Simulation summary

1. ordered SnS₀.₂₅Se₀.₇₅ [Pm, #6]: r2SCAN+rVV10 crystal density 5.782 g/cc, mean nearest-neighbour (NN) spacing 2.713 Å, cell length a 4.551 Å, lattice parameter b 4.086 Å, cell parameter along the c axis 11.49 Å, β angle of the conventional unit cell 90.13 degrees
2. LaB2 [I4/mmm]: DFT-PBE crystal density 4.681 g/cc, mean nearest-neighbour (NN) spacing 1.934 Å, cell length a 4.040 Å, cell parameter along the c axis 6.978 Å, mean first-shell distance ⟨R⟩ for the B site 1.542 Å
3. SrSiS₃ [R3m, #160]: rev-vdW-DF2 crystal density 3.381 g/cc, mean nearest-neighbour (NN) spacing 2.588 Å, cell length a 3.723 Å, cell parameter along the c axis 26.01 Å, average of the 6 shortest interatomic distances from the Si site 2.510 Å
4. LaCo₂Ge₂ [I4/mmm, #139]: DFT-PBE crystal density 7.733 g/cc, mean nearest-neighbour (NN) spacing 2.528 Å, cell length a 4.067 Å, cell parameter along the c axis 10.44 Å, average of the 4 shortest interatomic distances from the Ge site 2.359 Å; vs lab value: a = 4.11, c = 10.26 Å (powder X-ray diffraction)
5. InH₃ [Pm3̄m, #221]: DFT-PBE crystal density 3.400 g/cc, mean nearest-neighbour (NN) spacing 1.930 Å, cell length a 3.861 Å, average of the 6 shortest interatomic distances from the In site 1.930 Å
6. ReO3-type TiF₃: DFT-PBEsol crystal density 2.938 g/cc, mean nearest-neighbour (NN) spacing 1.950 Å, cell length a 3.899 Å, average of the 6 shortest interatomic distances from the Ti site 1.950 Å; vs lab value: TiF3 (R-3c): density 3 g/cm³ (powder)
7. Ni₂BiBr [P4̄m2, #115]: DFT-PBEsol crystal density 8.057 g/cc, mean nearest-neighbour (NN) spacing 2.433 Å, cell length a 3.449 Å, cell parameter along the c axis 7.039 Å, average of the 4 shortest interatomic distances from the Bi site 2.528 Å
8. Ge₃Bi₂Se₃Te₃ [C2/m, #12]: DFT-PBEsol crystal density 6.899 g/cc, mean nearest-neighbour (NN) spacing 2.824 Å, cell length a 13.20 Å, lattice parameter b 5.812 Å, cell parameter along the c axis 8.400 Å, β angle of the conventional unit cell 110.4 degrees
9. Mg₃Hg₄S₂Se₅ [R3m, #160]: DFT-PBE crystal density 5.652 g/cc, mean nearest-neighbour (NN) spacing 2.602 Å, cell length a 4.296 Å, cell parameter along the c axis 73.59 Å, average of the 4 shortest interatomic distances from the Hg site 2.667 Å
10. W3VS4Te4 [Pm]: r2SCAN+D3(BJ) crystal density 7.795 g/cc, mean nearest-neighbour (NN) spacing 2.502 Å, cell length a 6.083 Å, lattice parameter b 3.274 Å, cell parameter along the c axis 13.28 Å, β angle of the conventional unit cell 90.30 degrees
11. spinel FeCr₂S₄ [Fd3̄m, #227], -1% biaxial strain in the (001) plane: DFT-PBE (remark: not the ground state) crystal density 3.880 g/cc, mean nearest-neighbour (NN) spacing 2.329 Å, minimum first-shell distance around S 2.299 Å, distance from S to its farthest first-shell neighbor 2.417 Å, (001) out-of-plane strain 0.904 %; vs lab value: unstrained FeCr2S4 (daubréelite, Fd-3m): density 3.81 g/cm³ (measured density, natural mineral)
12. CdIn₂GeO₆ [P6̄m2, #187]: DFT (LDA) crystal density 6.686 g/cc, mean nearest-neighbour (NN) spacing 1.978 Å, cell length a 3.463 Å, cell parameter along the c axis 12.22 Å, average of the 5 shortest interatomic distances from the Cd site 2.164 Å
13. Pb2ZrNbO6 [P4/mmm]: DFT-PBEsol crystal density 8.415 g/cc, mean nearest-neighbour (NN) spacing 2.198 Å, cell length a 4.093 Å, cell parameter along the c axis 8.179 Å, average of the 6 shortest interatomic distances from the Nb site 2.027 Å
14. Zr₂Ge₂PBr [P4mm, #99]: DFT-PBE crystal density 6.350 g/cc, mean nearest-neighbour (NN) spacing 2.743 Å, cell length a 3.721 Å, cell parameter along the c axis 8.286 Å, average of the 5 shortest interatomic distances from the Br site 2.834 Å
15. Ga7AlSb8 [P-4m2]: DFT-PBEsol crystal density 5.402 g/cc, mean nearest-neighbour (NN) spacing 2.648 Å, cell length a 4.329 Å, cell parameter along the c axis 24.42 Å, average of the 4 shortest interatomic distances from the Sb site 2.649 Å
16. LuAg₂ [I4/mmm, #139]: DFT-PBEsol crystal density 11.08 g/cc, mean nearest-neighbour (NN) spacing 2.945 Å, cell length a 3.602 Å, cell parameter along the c axis 9.022 Å, average of the 10 shortest interatomic distances from the Lu site 2.973 Å; vs lab value: a = 3.628, c = 9.113 Å (MoSi2 type)
17. C15 NbCo₂: DFT-PBE crystal density 9.234 g/cc, mean nearest-neighbour (NN) spacing 2.512 Å, cell length a 6.718 Å, average of the 16 shortest interatomic distances from the Nb site 2.816 Å; vs lab value: a = 6.74 Å (Cu2Mg type (C15))
18. SnBeSe₂ [R3̄m, #166]: DFT-r2SCAN crystal density 5.737 g/cc, mean nearest-neighbour (NN) spacing 2.653 Å, cell length a 3.799 Å, cell parameter along the c axis 19.85 Å, average of the 6 shortest interatomic distances from the Be site 2.544 Å
19. ScPb2BiO6 [Amm2]: DFT-PBE crystal density 8.363 g/cc, mean nearest-neighbour (NN) spacing 2.146 Å, cell length a 8.382 Å, lattice parameter b 5.979 Å, cell parameter along the c axis 6.056 Å, average of the 4 shortest interatomic distances from the Bi site 2.100 Å
20. β′-AuZn: DFT-PBE crystal density 13.53 g/cc, mean nearest-neighbour (NN) spacing 2.755 Å, cell length a 3.182 Å, average of the 8 shortest interatomic distances from the Au site 2.755 Å; vs lab value: a = 3.146 Å (B2 (CsCl type))
21. ordered MoS₁.₅Se₀.₅ [P3m1, #156]: PBE+D3(BJ) crystal density 5.694 g/cc, mean nearest-neighbour (NN) spacing 2.421 Å, cell length a 3.179 Å, cell parameter along the c axis 12.23 Å, average of the 6 shortest interatomic distances from the Mo site 2.432 Å
22. ordered Ta₀.₅Nb₀.₅MoP₂ [Pmm2, #25]: DFT-r2SCAN crystal density 8.083 g/cc, mean nearest-neighbour (NN) spacing 2.486 Å, cell length a 3.243 Å, lattice parameter b 3.279 Å, cell parameter along the c axis 11.39 Å, average of the 6 shortest interatomic distances from the Nb site 2.513 Å
23. GeC₂O₆ [C222, #21]: DFT-PBE crystal density 3.310 g/cc, mean nearest-neighbour (NN) spacing 1.430 Å, cell length a 4.486 Å, lattice parameter b 8.318 Å, cell parameter along the c axis 5.180 Å, average of the 4 shortest interatomic distances from the C site 1.401 Å
24. WCrS₆ [P4/mmm, #123]: DFT-PBEsol crystal density 3.769 g/cc, mean nearest-neighbour (NN) spacing 2.260 Å, cell length a 4.561 Å, cell parameter along the c axis 9.067 Å, average of the 2 shortest interatomic distances from the S site 2.276 Å
25. CaGaSnH [P3m1, #156]: DFT-PBE crystal density 4.598 g/cc, mean nearest-neighbour (NN) spacing 2.168 Å, cell length a 4.390 Å, cell parameter along the c axis 4.965 Å, average of the 3 shortest interatomic distances from the Ca site 2.541 Å; vs lab value: a = 4.385, c = 4.968 Å (diffraction)
26. Zr₂CN [P4/mmm, #123]: DFT-PBE crystal density 6.870 g/cc, mean nearest-neighbour (NN) spacing 2.327 Å, cell length a 3.290 Å, cell parameter along the c axis 4.654 Å, average of the 6 shortest interatomic distances from the Zr site 2.327 Å
27. LaBiAl₂O₆ [R32, #155]: DFT-PBE crystal density 7.456 g/cc, mean nearest-neighbour (NN) spacing 2.027 Å, cell length a 5.408 Å, cell parameter along the c axis 13.13 Å, average of the 3 shortest interatomic distances from the Bi site 2.419 Å
28. ordered Li₂Sn₀.₅Si₀.₅P₂ [Amm2, #38]: DFT-PBEsol crystal density 2.749 g/cc, mean nearest-neighbour (NN) spacing 2.397 Å, cell length a 10.36 Å, lattice parameter b 3.225 Å, cell parameter along the c axis 10.80 Å, average of the 7 shortest interatomic distances from the Sn site 2.904 Å
29. alpha-Sr3P2O8 [R-3m]: DFT-PBEsol crystal density 4.584 g/cc, mean nearest-neighbour (NN) spacing 1.760 Å, cell length a 5.367 Å, cell parameter along the c axis 19.73 Å, average of the 4 shortest interatomic distances from the P site 1.552 Å; vs lab value: density 4.53 g/cm³ (trigonal), a = 5.388, c = 19.786 Å (palmierite)
30. ordered Hf₀.₂₅Zr₀.₇₅ [Pmmm, #47]: DFT-PBE crystal density 8.137 g/cc, mean nearest-neighbour (NN) spacing 3.162 Å, cell length a 3.193 Å, lattice parameter b 4.513 Å, cell parameter along the c axis 6.402 Å, average of the 12 shortest interatomic distances from the Zr site 3.199 Å
31. KAlZr₂O₆ [Amm2, #38]: DFT-r2SCAN crystal density 3.181 g/cc, mean nearest-neighbour (NN) spacing 1.962 Å, cell length a 7.306 Å, lattice parameter b 5.698 Å, cell parameter along the c axis 8.641 Å, average of the 5 shortest interatomic distances from the Al site 1.859 Å
32. WBiBr [P6̄m2, #187]: PBE+D3(BJ) crystal density 11.54 g/cc, mean nearest-neighbour (NN) spacing 2.793 Å, cell length a 3.251 Å, cell parameter along the c axis 14.86 Å, average of the 3 shortest interatomic distances from the Bi site 2.906 Å